DFT results

| crystal | symmetry | functional | remark | calculated band gap E_g [eV] | measured |
|---|---|---|---|---|---|
| Ag16Sn7WTe16Se8 | Pm | r2SCAN+rVV10 | - | 0.2 | - |
| ZnH6C5O4 | P2/c | DFT-HSE06 | - | 6.8 | - |
| CaAl2As2O7 | R32 | DFT-r2SCAN | - | 4.7 | - |
| Nd2Sn2O7 (neodymium tin oxide) | P21/c | DFT-HSE06 | 4f levels left out | 3.9 | Nd2Sn2O7 (pyrochlore, Fd-3m): band gap = 3.5 eV |
| La3PbN (lanthanum lead nitride) | Pm-3m | r2SCAN+rVV10 | - | 0.0 | - |
| La24HfTi11O60 (lanthanum hafnium titanium oxide) | Pm | DFT-HSE06 | - | 5.1 | - |
| Ti5Ni2Zn4 intermetallic | I4/mmm | DFT-r2SCAN | - | 0.0 | - |
| PrSF | P4/nmm | DFT-HSE06 | 4f levels left out | 2.2 | optical gap = 2.6 eV (tetragonal, PbFCl type, diffuse reflectance) |
| SnVO4 (tin vanadium oxide) | I41md | DFT-HSE06 | - | 2.8 | - |
| BiIn24Al7N32 | P1 | HSEsol | - | 1.0 | - |
| Tl4V2O7 (thallium vanadium oxide) | P-3m1 | DFT-HSE06 | - | 3.3 | - |
| monoclinic ZrO2 | - | DD-RSH-CAM with spin-orbit coupling | - | 6.2 | band gap = 5.5 eV |
| CdGaAl3Sb4Se | R3m | DFT-HSE06 | - | 1.3 | - |
| CaCrP2O7 | P-1 | DFT-HSE06 | - | 4.6 | - |
| ordered Sb2Te1.5Se1.5 | Cm | evGW0 | - | 0.3 | Sb2Te1.5Se1.5 (alloy): optical gap = 0.09 eV (optical properties) |
| defect chalcopyrite ZnGa2Se4 | I-4 | DD-RSH-CAM with spin-orbit coupling | - | 2.9 | band gap = 2.2 eV (defect chalcopyrite, 298 K, approximate) |
| TcAl2 intermetallic | I4/mmm | DFT-r2SCAN | - | 0.0 | - |
| Zn8ScGa15O32 | R-3m | r2SCANh | - | 4.2 | - |
| LiIn2I3 (lithium indium iodide) | Pnma | DFT-r2SCAN | - | 2.4 | - |
| LaCuCdP2 (lanthanum copper cadmium phosphide) | P3m1 | DFT-HSE06 | - | 0.6 | - |
| tetragonal LaVO4 | - | G0W0 with spin-orbit coupling | - | 5.2 | LaVO4 (monoclinic monazite, P21/c): band gap = 3.5 eV (powder) |
| Hf8CN4 | R-3m | DFT-r2SCAN | - | 0.0 | - |
| Zn2SiS4 | I-42m | DFT-HSE06 | - | 4.0 | - |
| Li4Mn(BO3)2 | Pnnm | DFT-HSE06 | - | 4.9 | - |